First-principles data

According to PET-OMAD-S (machine-learned potential), Sn3HfO8 (space group Pmmm) has a V/N of 10.9 A^3/atom.
At the GGA-PBEsol level, Mg3ZnO4 (space group Cmmm) (-1.6% uniaxial strain along [010]) shows a V/N of 9.5 A^3/atom.
According to GGA-PBEsol, InAlSb2 (space group R3m) (at 8 GPa) has a V/N of 28.1 A^3/atom.
At the GGA-PBE level, hexagonal Co2Ge shows a V/N of 11.5 A^3/atom.
At the GGA-PBE level, Zn2Ge2AsP3 (space group C2) (at a pressure of 3 GPa) shows a V/N of 20.4 A^3/atom.
According to rVV10, Re2Pt2SeTe7 (space group P3m1) has a V/N of 26.5 A^3/atom.
At the PET-OMat-S (machine-learned potential) level, cubic double perovskite WZnSr2O6 (at a pressure of 4 GPa) shows a V/N of 12.8 A^3/atom. When WZnSr2O6 (Fm-3m) at ambient pressure is measured, the volume is 12.59 Å³/atom (diffraction).
According to GGA-PBEsol, Ta3Nb (space group Fm-3m) has a V/N of 17.6 A^3/atom.